When ZrHfSrPbO₆ in F4̄3m, no. 216 is calculated with LAK (remark: doubtful: it includes the strain energy of another functional's geometry), the formation enthalpy is -3.25 eV per atom.
We ran GGA-PBEsol on Hf₄Co₄Si₇ in I4/mmm, no. 139 and found that its DOS near EF (about ±0.4 eV) is 0.443 states/eV per atom.
We ran GGA-PBEsol on Cd₃Zn₂S₄Te in I4̄m2, no. 119 and found that its elastic stiffness coefficient c13 is 53.87 GPa, its elastic stiffness coefficient c33 is 77.96 GPa, its elastic stiffness coefficient c44 is 21.39 GPa, its VRH Poisson's ratio is 0.362, its longitudinal wave speed cL in a polycrystal is 4.173 km s⁻¹ and its shear sound speed (polycrystalline) is 1.938 km s⁻¹.
When Ti₂SeS in P6̄m2, no. 187 is calculated with GGA-PBE, the formation enthalpy is -1.26 eV per atom.
When CoSrGe in P2₁2₁2₁, no. 19 is calculated with GGA-PBE, the a-axis length is 6.432 Å, the lattice parameter b is 6.436 Å and the cell parameter along the c axis is 6.446 Å.
We ran GGA-PBEsol on GeBi2Te4 in I-4m2 and found that its lowest Γ-point phonon frequency excluding acoustic modes (imaginary reported as negative) is -92.02 cm-1.
We ran GGA-PBEsol on HfNF in F4̄3m, no. 216 (remark: doubtful) and found that its hole eff. mass (directional harmonic avg.) is 1.188 m_0.
We ran RPBE+D3 on Ga₂AlN₂As in I4̄m2, no. 119 and found that its DOS near EF (about ±0.2 eV) is 0.066 states/eV per atom.
When ZrNiLi₂O₄ in C2/m, no. 12 (-2.4% [010] uniaxial strain) is calculated with GGA-PBE (remark: doubtful), the electron band mass is 2.50 m_0.
We ran LDA on chromium(VI) oxide in Ama2, no. 40 (remark: doubtful) and found that its electron band mass is 6.11 m_0.
We ran r²SCAN on HgPt₂Te₃ in P3̄m1, no. 164 and found that its a-axis length is 7.956 Å, its cell parameter along the c axis is 5.564 Å, its ρ is 10.60 g/cc, its average nearest-neighbor distance is 2.681 Å, its shortest Pt nearest-neighbour distance is 2.630 Å and its d_max from Pt to its first coordination shell is 2.894 Å.
We ran SevenNet-0 (machine-learned potential) on In2GaP3 in I-4m2 (-1% biaxial strain in the (001) plane) and found that its lowest Γ-point phonon frequency excluding acoustic modes (imaginary reported as negative) is 63.28 cm-1.
When SnGeSb₂Te₅ in P1, no. 1 (ordering with P1 symmetry, 44% of pairs unlike) is calculated with SevenNet-l3i5 (machine-learned potential), the formation enthalpy is -0.13 eV per atom.
When Sn₃HfS₇Se in P3m1, no. 156 (under 3 GPa) is calculated with PBE+D3(BJ), the volume per atom is 21.1 Å³ per atom.
When Sr2SbVO6 in P4/mmm is calculated with MACE-MPA-0 (machine-learned potential), the volume per atom is 13.2 Å³ per atom.
When InCuPI in I2₁2₁2₁, no. 24 is calculated with LDA, the calculated Eg is 0.17 eV.
We ran optB88-vdW on hcp lithium metal in P6₃/mmc, no. 194 (under uniaxial strain of +2% in the [112̄0] direction, other dimensions fixed) and found that its DOS near EF (about ±0.2 eV) is 0.489 states/eV per atom, its Fermi velocity averaged over the Fermi surface is 7.646 10⁵ m/s, its strain energy per atom is 0.622 meV atom⁻¹ and its stress along the uniaxial loading direction (positive for tension) is 0.400 GPa.
We ran SevenNet-l3i5 (machine-learned potential) on Mo₂NbTaP₄ in P3m1, no. 156 and found that its lowest Γ-point phonon frequency excluding acoustic modes (imaginary reported as negative) is 94.75 cm-1.
When a freestanding sheet of indium monoselenide is calculated with PET-OMAD-S (machine-learned potential), the lowest Γ-point phonon frequency excluding acoustic modes (imaginary reported as negative) is 29.47 cm-1.
When manganese gallium nitride in Pm3̄m, no. 221 (+5.4% shear deformation between [110] and [001]) is calculated with GGA-PBE, the calculated Eg is 0.00 eV.
When Cr₂Cu₂PAs in P4mm, no. 99 is calculated with PET-OMat-S (machine-learned potential), the volume per atom is 13.1 Å³ per atom.
As measured, NaTaO3 (phase not stated) has a band gap of 4.0 eV (powder, NiO-loaded photocatalyst). We ran GW (G₀W₀@PBE) on cubic sodium tantalum oxide in Pm3̄m, no. 221 and found that its calculated Eg is 3.66 eV.
In experiments on unstrained CdGeP2 (I-42d), the band gap is 1.8 eV. We ran LDA on chalcopyrite CdGeP2 in I-42d (+1.5% uniaxial strain along [100]) and found that its calculated Eg is 0.59 eV.
When CsCl-type cobalt monosilicide in Pm3̄m, no. 221 is calculated with revPBE, the volume per atom is 10.9 Å³ per atom.
When NiPtSi₂ in P4mm, no. 99 (+2% [100] uniaxial strain) is calculated with LDA, the DOS near EF (about ±0.2 eV) is 0.271 states/eV per atom and the Fermi velocity averaged over the Fermi surface is 5.530 10⁵ m/s.
When W₂VCN₂ in P3m1, no. 156 is calculated with GGA-PBE, the DOS near EF (about ±0.2 eV) is 0.342 states/eV per atom.
We ran r²SCAN on ZnMgSe₂ in P3m1, no. 156 (+1% [11̄00] uniaxial strain) and found that its calculated Eg is 2.19 eV.
Experimentally, CaMoO4 (I41/a) has a refractive index of 1.974 (powellite, tetragonal, at 589 nm) and a size of the birefringence of 0.011 (powellite, at 589 nm). We ran GGA-PBE on scheelite-type calcium molybdate in I4₁/a, no. 88 and found that its lowest Γ-point phonon frequency excluding acoustic modes (imaginary reported as negative) is 110.7 cm-1, its orientationally averaged electronic relative permittivity εr,∞ is 3.877, its n_avg (long-wavelength limit, mean over directions) is 1.969 and its birefringence (ne − no) is 0.005.
We ran GFN1-xTB (tight binding) on NbSi₆C₅Ge₂ in R3m, no. 160 and found that its DOS near EF (about ±0.4 eV) is 0.388 states/eV per atom.
We ran PET-MAD-S 1.6 (machine-learned potential) on Sn₇C₃Ge₄ in R3m, no. 160 and found that its elastic stiffness coefficient c44 is 27.41 GPa, its VRH Poisson's ratio is 0.283, its Vickers hardness predicted by an empirical model is 5.130 GPa, its longitudinal wave speed cL in a polycrystal is 4.322 km s⁻¹, its shear sound speed (polycrystalline) is 2.379 km s⁻¹ and its Debye characteristic temperature from elastic data is 278.1 K.
When Mo₇Ag in Im3̄m, no. 229 is calculated with SevenNet-0 (machine-learned potential), the formation enthalpy is 0.19 eV per atom.
We ran LDA on Mo₂Zr₄ON in P3̄m1, no. 164 (remark: doubtful: it includes the strain energy of another functional's geometry) and found that its formation enthalpy is -1.05 eV per atom.